Computed values

compound; space group; case; method; calculated smallest direct gap [eV]; measured
SrFCl; P4/nmm, no. 129; on the lattice of BaFCl; GW (G0W0@PBEsol); 7.858; -
PbCd5SeTe5; P3m1; -; HSE06@PBE; 1.074; -
tantalum(V) oxide; Cmmm, no. 65; started as Cmmm; PBE0@PBE; 5.189; Ta2O5 (Amm2): band gap 4.0 eV (powder, diffuse reflectance)
ZnHgS₂; R3m, no. 160; -2.4% biaxial strain in the (11-20) plane; HSEsol; 1.389; -